Calculated properties

Compound  Symmetry  Case  Functional  Atomic volume [A^3/atom]  experiment
YTlSe2  R-3m  -  WC  28.2  -
CrB-type CaSi  -  at 6 GPa  r2SCAN  21.7  CaSi (Cmcm) at ambient pressure: volume 24.22 Å³/atom (diffraction)
fcc Ir  Fm-3m  -1.5% biaxial strain in the (001) plane  optB88-vdW  14.4  unstrained Ir (Fm-3m): volume 14.15 Å³/atom (diffraction)
ordered Al0.25In0.75  I4/mmm  -  PBEsol  23.5  -